DFT results

crystal & space group & theory & result & experiment \\
\hline
Be3Ba2N3Cl & P321, no. 150 & HSE06 & calculated least direct gap 0.82 eV & - \\
Bi2CaO4 & I4/mmm, no. 139 & HSE06 & calculated least direct gap 1.78 eV & - \\
Ge2Sb2Se5 & P-3m1, no. 164 & HSE06 & calculated least direct gap 0.35 eV; calculated band gap with spin-orbit coupling 0.26 eV & - \\
ZrThF8 & P-42m, no. 111 & HSE06 & calculated least direct gap 7.88 eV & - \\
BiAsO3 & P2_1/c, no. 14 & HSE06+D3 & calculated least direct gap 4.62 eV; calculated band gap with spin-orbit coupling 4.03 eV; density 7.37 g/cm³; energy above competing phases 21 meV/atom & - \\
ScBiO4 & I4_1md, no. 109 & HSE06 & calculated least direct gap 1.36 eV & - \\
rock-salt SrS & - & r²SCAN & calculated least direct gap 3.40 eV & smallest direct gap 4.83 eV (NaCl structure, 2 K, at X) \\
Ti2Zn3MgO8 & P222_1, no. 17 & HSE06 & calculated least direct gap 4.17 eV & - \\
SnCaI4 & Pmma, no. 51 & HSE06 & calculated least direct gap 1.86 eV & - \\
Sn2SeS & Pmc2_1, no. 26 & HSE06 & calculated least direct gap 1.55 eV; calculated band gap with spin-orbit coupling 1.00 eV; density 5.43 g/cm³; energy above competing phases 5 meV/atom & - \\
Bi7Ta3O18 & C2/m & HSE06 & calculated least direct gap 3.68 eV & - \\
rhombohedral GaF3 & - & r²SCAN+rVV10 & calculated least direct gap 6.33 eV & band gap 9.8 eV \\
LaBiO2Se & I4mm & r²SCAN+rVV10 & calculated least direct gap 2.00 eV & - \\
HfGeTe4 & Cmc2_1, no. 36 & HSE06 & calculated least direct gap 0.87 eV; calculated band gap with spin-orbit coupling 0.65 eV & optical gap 0.6 eV (assuming an indirect gap, at room temperature, from a Tauc plot of absorption) \\
åkermanite-type FeSr2Si2O7 & - & r²SCAN & calculated least direct gap 1.12 eV & - \\
BaCs4I6 & Immm, no. 71 & HSE06 & calculated least direct gap 4.58 eV & - \\
TiCaGeO5 & Cc, no. 9 & HSE06 & calculated least direct gap 4.84 eV; density 4.10 g/cm³ & - \\
SbBr3 & R-3 & HSE06+D3 & calculated least direct gap 3.40 eV; density 4.36 g/cm³; energy above competing phases 22 meV/atom & SbBr3 (phase not stated): density 4.35 g/cm³ (298 K) \\
LaOI & P4/nmm & HSE06 & calculated least direct gap 4.64 eV & optical gap 4.82 eV (powder, diffuse reflectance edge) \\
Sr2AlSbO6 & Fm-3m & HSE06 & calculated least direct gap 4.13 eV & - \\
La2GeI2 & R-3m, no. 166 & HSE06 & calculated least direct gap 0.71 eV & - \\
ScHgI5 & I-4, no. 82 & HSE06 & calculated least direct gap 2.46 eV & - \\
ZnNa2GeS4 & I-4, no. 82 & HSE06 & calculated least direct gap 3.65 eV & - \\
MoO2Cl2 & Cmc2_1, no. 36 & HSE06 & calculated least direct gap 3.37 eV & - \\